formula & space group & case & functional & V/N [Å³/atom] & observed \\
\hline
HfGeO$_4$ & P$\bar{4}$m2 & - & GGA-PBEsol & 10.4 & HfGeO4 (I41/a): volume = 10.34 Å³/atom (diffraction) \\
TiTaO4 & I-4m2 & +1.5% uniaxial strain along [100] & GGA-PBE & 12.7 & - \\
Pb2SrIrO6 & Fm-3m & - & MACE-MPA-0 (machine-learned potential) & 15.8 & - \\
GaP & R-3m & -0.5% biaxial strain in the (11-20) plane & GGA-PBEsol & 20.0 & unstrained GaP (F-43m): volume = 20.24 Å³/atom (diffraction) \\